Within HSEsol, EuSe<sub>2</sub> (P4/nmm) is found to have a theoretical band gap E<sub>g</sub> of 0.00 eV.

NiBa<sub>2</sub>N<sub>2</sub> (I4/mmm) was studied in r²SCAN, where its theoretical band gap E<sub>g</sub> equals 0.63 eV.

Within HSE06, GaNi<sub>2</sub>Y (P6<sub>3</sub>/mmc) is found to have a theoretical band gap E<sub>g</sub> of 0.00 eV.

SnInAg (P4mm) (under an applied pressure of 4 GPa) was studied in PBEsol+D3(BJ)+SOC, where its theoretical band gap E<sub>g</sub> equals 0.00 eV.

GaB<sub>2</sub>NSb<sub>2</sub> (P3m1) was studied in PBEsol, where its theoretical band gap E<sub>g</sub> equals 0.00 eV.

hexagonal diamond Si (P6<sub>3</sub>/mmc) (shear strain of +1.5% between the [11-20] and [0001] directions) was studied in sX-LDA, where its theoretical band gap E<sub>g</sub> equals 0.64 eV. As measured, unstrained Si (4-layer polytype, P63/mmc) has a band gap of 1.2 eV (optical transmission).

IrSn4 (Ccce) (-3.6% biaxial strain in the (010) plane) was studied in HSE06, where its theoretical band gap E<sub>g</sub> equals 0.00 eV. Experimentally, unstrained IrSn4 (I41/acd) has a band gap of 0 eV (a metal, no gap).

Within PBEsol, MnCs<sub>3</sub>Cl<sub>5</sub> (I4/mcm) is found to have a theoretical band gap E<sub>g</sub> of 2.73 eV.

ZnCrO2 (Cmmm) was studied in EV93, where its theoretical band gap E<sub>g</sub> equals 0.44 eV.

GaAg<sub>2</sub>CuLa<sub>4</sub> (R-3m) was studied in PBEsol, where its theoretical band gap E<sub>g</sub> equals 0.00 eV.

Within HSE06, HfMn2As2 (I4/mmm) (-1% biaxial strain in the (110) plane) is found to have a theoretical band gap E<sub>g</sub> of 0.00 eV.

C<sub>8</sub>H<sub>5</sub>ClN<sub>4</sub> (P-1) (under an applied pressure of 1.5 GPa) was studied in r2SCAN+D3(BJ)-ATM, where its theoretical band gap E<sub>g</sub> equals 2.81 eV.

AgBa<sub>2</sub>SbO<sub>6</sub> (I4/m) was studied in SCAN0, where its theoretical band gap E<sub>g</sub> equals 3.03 eV.

L21 Co<sub>2</sub>MnSi (under biaxial strain of +1% in the (111) plane) was studied in HSE06, where its theoretical band gap E<sub>g</sub> equals 0.00 eV. Experimentally, unstrained Co2MnSi (full-Heusler, Fm-3m) has a band gap of 0 eV (metallic, no gap).

Within MS-PBEl, FeY<sub>2</sub>C<sub>2</sub> (C2/m) is found to have a theoretical band gap E<sub>g</sub> of 0.00 eV.

AuAg<sub>2</sub>K<sub>3</sub>As<sub>2</sub> (P2<sub>1</sub>/m) was studied in vdW-DF2, where its theoretical band gap E<sub>g</sub> equals 1.13 eV.

C5H4N2O3S2 (P-1) (at 4 GPa) was studied in HSE06+D3, where its theoretical band gap E<sub>g</sub> equals 2.84 eV.

Within r2SCAN+SOC, Bi<sub>2</sub>NiRuTi<sub>2</sub> (I-42d) is found to have a theoretical band gap E<sub>g</sub> of 0.40 eV.

Ba<sub>3</sub>SSe<sub>2</sub> (P-3m1) was studied in GW (G0W0 from r2SCAN), where its theoretical band gap E<sub>g</sub> equals 3.43 eV.

Within revM11, Li2Bi2O2SSe (P4mm) is found to have a theoretical band gap E<sub>g</sub> of 6.76 eV.

MnCoPd2Cu8 (I4mm) (on the lattice of MnCoPd2Ni8) was studied in HSE06, where its theoretical band gap E<sub>g</sub> equals 0.00 eV.

Within HSE06+D3, Te2I (C2/m) (+6.75% shear strain between [001] and [010]) is found to have a theoretical band gap E<sub>g</sub> of 1.00 eV. Measurements on unstrained Te2I (phase not stated) find a band gap of 0.69 eV (single crystal, thermal gap from conductivity, electrical conductivity vs temperature).

Within r²SCAN, Zr3AlN (Cmcm) (-0.8% biaxial strain in the (010) plane) is found to have a theoretical band gap E<sub>g</sub> of 0.00 eV.

orthorhombic CrB (shear strain of +1.5% between the [001] and [010] directions) was studied in HSE12s, where its theoretical band gap E<sub>g</sub> equals 0.00 eV. When unstrained CrB (orthorhombic, Bf type, Cmcm) is measured, the band gap is 0 eV (metallic, no gap).